In2CuAuO4 (space group C2/m), uniaxial strain ε = -0.8% along [100] by DFT-PBEsol → lattice parameter a 11.99 Å, unit-cell edge length b 3.326 Å, unit-cell parameter c 5.729 Å, D_calc 8.137 g/cm3, average distance from each atom to its closest neighbor 1.987 Å, minimum first-shell coordination distance d_min of In 2.173 Å
CdI2-type platinum diselenide, (0001)-plane biaxial strain: +0.8% by PBE+D3(BJ) → lattice parameter a 3.802 Å, unit-cell parameter c 4.767 Å, D_calc 9.824 g/cm3, average distance from each atom to its closest neighbor 2.533 Å, minimum first-shell coordination distance d_min of Pt 2.533 Å, longest Pt–X distance (X = first-shell neighbor) 2.533 Å [experimental value: unstrained PtSe2 (CdI2 type (C6), P-3m1): a = 3.72, c = 5.06 Å; unstrained PtSe2 (P-3m1): density 9.53 g/cm³]
Al7As4Sb3 (space group R3m), (0001)-plane biaxial strain: +1% by DFT-PBE → lattice parameter a 4.246 Å, unit-cell parameter c 71.81 Å, D_calc 3.795 g/cm3, average distance from each atom to its closest neighbor 2.542 Å, minimum first-shell coordination distance d_min of Al 2.488 Å, longest Al–X distance (X = first-shell neighbor) 2.686 Å
4H-silicon by DFT-PBEsol → lattice parameter a 3.838 Å, unit-cell parameter c 12.61 Å, D_calc 2.320 g/cm3, average distance from each atom to its closest neighbor 2.352 Å, minimum first-shell coordination distance d_min of Si 2.351 Å, longest Si–X distance (X = first-shell neighbor) 2.372 Å [experimental value: a = 3.837, c = 12.586 Å (4-layer polytype, synchrotron X-ray diffraction); Si (phase not stated): density 2.33 g/cm³ (p+ diffused layer)]
HfZrO4 (HZO) (space group P-4m2), uniaxial strain ε = +1.2% along [001] by DFT-PBEsol → lattice parameter a 3.565 Å, unit-cell parameter c 5.216 Å, D_calc 8.361 g/cm3, average distance from each atom to its closest neighbor 2.062 Å, minimum first-shell coordination distance d_min of O 2.057 Å, longest O–X distance (X = first-shell neighbor) 2.068 Å
Sn3Zn2HgP6 (space group P-4m2), (001)-plane biaxial strain: +1.5% by DFT-PBE → lattice parameter a 4.147 Å, unit-cell parameter c 17.15 Å, D_calc 4.918 g/cm3, average distance from each atom to its closest neighbor 2.494 Å, minimum first-shell coordination distance d_min of Sn 2.568 Å, longest Sn–X distance (X = first-shell neighbor) 2.574 Å
cubic cadmium fluoride, at 12 GPa by DFT-r2SCAN → lattice parameter a 5.252 Å, D_calc 6.895 g/cm3, average distance from each atom to its closest neighbor 2.274 Å, minimum first-shell coordination distance d_min of Cd 2.274 Å, longest Cd–X distance (X = first-shell neighbor) 2.274 Å, relative change in volume ΔV/V0 -8.170 % [experimental value: CdF2 (Fm-3m) at ambient pressure: density 6.382 g/cm³ (293 K, given as specific gravity); CdF2 (cF12, Fm-3m) at ambient pressure: a = 5.39 Å]
W3V (space group Cmmm), (001)-plane biaxial strain: +0.5% by DFT-PBEsol → lattice parameter a 3.127 Å, unit-cell edge length b 4.457 Å, unit-cell parameter c 8.679 Å, D_calc 16.54 g/cm3, average distance from each atom to its closest neighbor 2.650 Å, minimum first-shell coordination distance d_min of W 2.625 Å